{"formula": "baddeleyite-type scandium oxyfluoride", "xc": "DFT-r2SCAN", "shortest distance from F to its first shell of neighbours [Å]": 2.136, "longest distance from F to its first shell of neighbours [Å]": 2.276}
{"formula": "monoclinic VSnSe3Te", "sg": "Cm, #8", "case": "in the unit cell of VPtSe3Te", "xc": "r2SCAN+D3(BJ)", "density of states within about 0.2 eV of the Fermi level [states/eV per atom]": 0.545, "spin polarisation near the Fermi level [%]": 40.06, "largest spin moment on one atom [μB]": 1.703}
{"formula": "triclinic BeZnSe2", "sg": "P1, #1", "xc": "DFT-HSE06", "volume [Å³/atom]": 20}
{"formula": "Mg3YTe4", "sg": "Cmmm", "xc": "DFT-PBEsol", "lowest optical phonon at the zone centre (negative if imaginary) [cm⁻¹]": 40.89}
{"formula": "rhombohedral rhenium hexafluoride", "sg": "R-3, #148", "xc": "PBEsol+SOC", "largest spin moment on one atom [μB]": 0.687, "largest orbital moment on one atom, in size [μB]": 0.427}
{"formula": "rhombohedral GaCoF6", "sg": "R-3, #148", "case": "+1.5% strain along [0001], no Poisson relaxation", "xc": "DFT-r2SCAN", "spin polarisation near the Fermi level [%]": -100, "largest spin moment on one atom [μB]": 3.247, "energy relative to the unstrained cell [meV/atom]": 0.645, "uniaxial stress, positive in tension [GPa]": 1.998}
{"formula": "Rh6CoNiAl8", "sg": "I4/mmm", "case": "+3% biaxial strain in the (001) plane", "xc": "DFT-r2SCAN", "lattice constant a [Å]": 4.311, "lattice constant c [Å]": 22.92, "density [g/cm³]": 7.415, "mean distance to the nearest neighbour [Å]": 2.578, "shortest distance from Ni to its first shell of neighbours [Å]": 2.535, "longest distance from Ni to its first shell of neighbours [Å]": 2.535}
{"formula": "scheelite-type zirconium germanate", "case": "shear strain of +2.25% between the [100] and [001] directions", "xc": "DFT-r2SCAN", "energy relative to the unstrained cell [meV/atom]": 1.343, "shear stress [GPa]": 1.804}
{"formula": "enargite-type copper selenophosphate", "xc": "GW (G0W0@r2SCAN)", "remark": "doubtful: the result may owe much to the strain of another method's geometry", "computed smallest direct gap [eV]": 0.651, "experiment": "band gap 1.35 eV (optical band gap)"}
{"formula": "cubic IrRh7", "sg": "Fm-3m, #225", "xc": "LDA+SOC", "density of states within about 0.2 eV of the Fermi level [states/eV per atom]": 1.280}
{"formula": "CoWO3F2", "sg": "Cmcm", "xc": "PBE+U", "energy of formation [eV/atom]": -2.2}
{"formula": "orthorhombic MgPbZn2Te4", "sg": "Amm2, #38", "case": "in the unit cell of MgCdZn2Te4", "xc": "DFT-HSE06", "computed smallest direct gap [eV]": 1.734, "hole mass (harmonic mean over directions) [m_e]": 0.374}